Computed values

HSE06 run on TiIrNi2Ge2 (space group No. 99) finished: calculated band gap E_g = 0.00 eV
r2SCAN run on In8Bi2AsP3 (space group No. 6) finished: calculated band gap E_g = 0.00 eV
evGW0@r2SCAN run on Mg8SSe7 (space group No. 156), -1.5% equibiaxial strain in (0001) finished: calculated band gap E_g = 4.51 eV
HSE06 run on orthorhombic dimolybdenum carbide, +1% equibiaxial strain in (100) finished: calculated band gap E_g = 0.00 eV; vs experiment: unstrained Mo2C (Pbcn): band gap = 0 eV (a metal, no gap)
r2SCAN run on Sc5MnPd4 (space group No. 123), AFM, alternating (001) planes finished: calculated band gap E_g = 0.00 eV
r2SCAN+rVV10 run on V2WMn2 (space group No. 166), using the V2WMo2 cell parameters (remark: doubtful) finished: calculated band gap E_g = 0.00 eV
SCAN+rVV10 run on Sr3PbCu2O6 (space group No. 2), ordered, space group P-1, 44% unlike pairs finished: calculated band gap E_g = 0.00 eV
HSE12 run on Cu2GeO3 (space group No. 8) (remark: doubtful) finished: calculated band gap E_g = 0.59 eV